B2 BaTe
functional: PBEsol
cell volume per atom: 36 Å³ per atom
experiment: BaTe (Fm-3m): volume 42.62 Å³/atom (diffraction)

SrNi<sub>2</sub>As<sub>2</sub> (strontium nickel arsenide) (I4/mmm, #139), +3% equibiaxial strain in (100)
functional: HSE12s
lowest q = 0 optical phonon frequency ν<sub>opt</sub> (minus sign if imaginary): -38.32 cm-1

CdGa<sub>4</sub>P<sub>4</sub>Se (R3m, #160), uniaxial [0001] strain of -0.5%
functional: r2SCAN
remark: without LO-TO splitting
highest-frequency Γ mode without LO–TO splitting: 377 cm-1

ordered In<sub>0.75</sub>Al<sub>0.25</sub>As (R3m, #160)
functional: HSE06
calculated VBM–CBM gap: 0.8 eV

BaReN3 (Cmcm), on the lattice of BaMnN3
functional: r2SCAN
lowest q = 0 optical phonon frequency ν<sub>opt</sub> (minus sign if imaginary): 91.30 cm-1

MnP-type NiSi, +2% biaxial strain in (100), no Poisson relaxation
functional: MS-PBEl
remark: doubtful
near-Fermi-level density of states (DOS, window half-width ≈ 0.2 eV): 0.242 states/eV per atom

AlB2 (P6/mmm)
functional: LDA
lowest q = 0 optical phonon frequency ν<sub>opt</sub> (minus sign if imaginary): 303.6 cm-1

AlB2PAs2 (Imm2)
functional: PET-OMat-S (machine-learned potential)
lowest q = 0 optical phonon frequency ν<sub>opt</sub> (minus sign if imaginary): 163.8 cm-1
lattice thermal conductivity at room temperature, averaged over x, y and z: 96.08 W/(m K)
κ<sub>l</sub>,avg (300 K, no isotope scattering): 97.05 W/(m K)

Cd<sub>5</sub>S<sub>3</sub>SeTe<sub>2</sub>Zn (Cm, #8)
functional: HSE06
calculated VBM–CBM gap: 1.3 eV

CdIO<sub>2</sub>Sb (P2<sub>1</sub>/m, #11)
functional: PBEsol
a-axis length: 6.818 Å
cell length b: 4.036 Å
lattice parameter c: 7.637 Å
crystal density: 6.388 g/cc
average distance from each atom to its closest neighbor: 2.273 Å
∠(a, c) of the conventional cell: 103.5 °

KBiSe<sub>2</sub> (potassium bismuth selenide) (R3m, #160), at 4.5 GPa
functional: r2SCAN
static dielectric constant κ: 27

α-Cr<sub>2</sub>Ti, uniaxial [111] strain of +0.5%
functional: LDA
calculated VBM–CBM gap: 0.0 eV

Ba<sub>2</sub>MnCo<sub>3</sub>Sb<sub>4</sub> (barium manganese cobalt antimonide) (C222, #21)
functional: r2SCAN
remark: doubtful: it relaxed to a cell whose proportions differ from the given one's by over 8%
cell volume per atom: 25 Å³ per atom

ZnSe (zinc selenide), uniaxial [001] strain of -3%
functional: SOGGA
lowest q = 0 optical phonon frequency ν<sub>opt</sub> (minus sign if imaginary): 212.4 cm-1

LaPdAs (P63/mmc)
functional: rev-vdW-DF2
remark: without LO-TO splitting
highest-frequency Γ mode without LO–TO splitting: 207 cm-1

Rb<sub>2</sub>SrMgSb<sub>2</sub> (rubidium strontium magnesium antimonide) (P-4m2, #115)
functional: AK13
effective mass of electrons: 0.39 m₀

Ba-Au compound Ba<sub>2</sub>Au (Amm2, #38)
functional: HISS
calculated VBM–CBM gap: 0.0 eV

ordered Cd<sub>0.2</sub>Hg<sub>0.8</sub>Se<sub>0.4</sub>Te<sub>0.6</sub> (I-4m2, #119)
functional: PET-MAD-S 1.6 (machine-learned potential)
compression modulus: 41 GPa

Mg<sub>3</sub>NiO<sub>4</sub> (magnesium nickel oxide) (Pm-3m, #221), uniaxial [110] strain of -3%
functional: DD-RSH-CAM
magnetic moment: 0.0 μ_B/atom

LiSrZnF<sub>6</sub> (lithium strontium zinc fluoride) (P312, #149), +1.5% equibiaxial strain in (0001)
functional: rSCAN
near-Fermi-level density of states (DOS, window half-width ≈ 0.2 eV): 1.057 states/eV per atom

ordered Hf<sub>1.5</sub>Ti<sub>0.5</sub>CN (Cmmm, #65)
functional: PBEsol
cell volume per atom: 11 Å³ per atom

Pb<sub>4</sub>S<sub>3</sub>Se<sub>2</sub>Sr (Immm, #71)
functional: r2SCAN+rVV10+SOC
ΔE<sub>mix</sub> vs. Immm SrPb<sub>4</sub>Se<sub>5</sub> and Immm SrPb<sub>4</sub>S<sub>5</sub>: 15.85 meV/atom

Ti-Rh-In compound TiRh<sub>2</sub>In (P4/mmm, #123)
functional: HSE06
cell volume per atom: 15 Å³ per atom

cubic double perovskite AlNbO<sub>6</sub>Sr<sub>2</sub>
functional: HSE06+BSE
exciton binding energy (lowest direct state): 0.756 eV
index of refraction n at a wavelength of 589 nm accounting for electron-hole attraction: 2.203

Ga-Au-Cu compound GaAu<sub>2</sub>Cu<sub>9</sub> (P-3m1, #164)
functional: r2SCAN
crystal density: 11.21 g/cc
average distance from each atom to its closest neighbor: 2.588 Å
a-axis length: 5.246 Å
lattice parameter c: 6.437 Å
average distance from the Ga site to its 12 nearest neighbors: 2.599 Å

Ga<sub>4</sub>GeSb<sub>2</sub>Te (I-42m, #121)
functional: r2SCAN
orientationally averaged effective hole mass (harmonic average): 0.074 m₀

Pb<sub>3</sub>ZnS<sub>4</sub> (lead zinc sulfide) (P4/mmm, #123)
functional: PBEsol
lowest q = 0 optical phonon frequency ν<sub>opt</sub> (minus sign if imaginary): -147.5 cm-1

NbS<sub>2</sub> (niobium sulfide) (R-3m, #166), at 1 GPa
functional: r2SCAN+rVV10
calculated VBM–CBM gap: 0.0 eV
experiment: NbS2 (2H, P63/mmc) at ambient pressure: band gap 0 eV (a metal, no gap)

As<sub>2</sub>BiSb (R3m, #160), uniaxial [1-100] strain of -1%
functional: optPBE-vdW
near-Fermi-level density of states (DOS, window half-width ≈ 0.2 eV): 0.166 states/eV per atom
total energy per atom referenced to zero strain: 0.534 meV/atom
tension-positive uniaxial stress: -0.578 GPa

C<sub>3</sub>Si<sub>5</sub> (I-42m, #121), uniaxially strained by +3% along [001], zero transverse strain
functional: r2SCAN
calculated VBM–CBM gap: 0.5 eV

Mo-Ru compound Mo<sub>3</sub>Ru<sub>5</sub> (P-6m2, #187)
functional: PET-OMAD-S (machine-learned potential)
cell volume per atom: 14 Å³ per atom

ordered Cs<sub>0.25</sub>K<sub>0.75</sub>H (I4/mmm, #139), +2.4% equibiaxial strain in (001)
functional: r2SCAN
lowest q = 0 optical phonon frequency ν<sub>opt</sub> (minus sign if imaginary): 56.03 cm-1
⟨ε<sub>∞</sub>⟩: 2.638
n<sub>avg</sub> (long-wavelength limit, mean over directions): 1.624
linear birefringence (e-ray index minus o-ray index): -0.010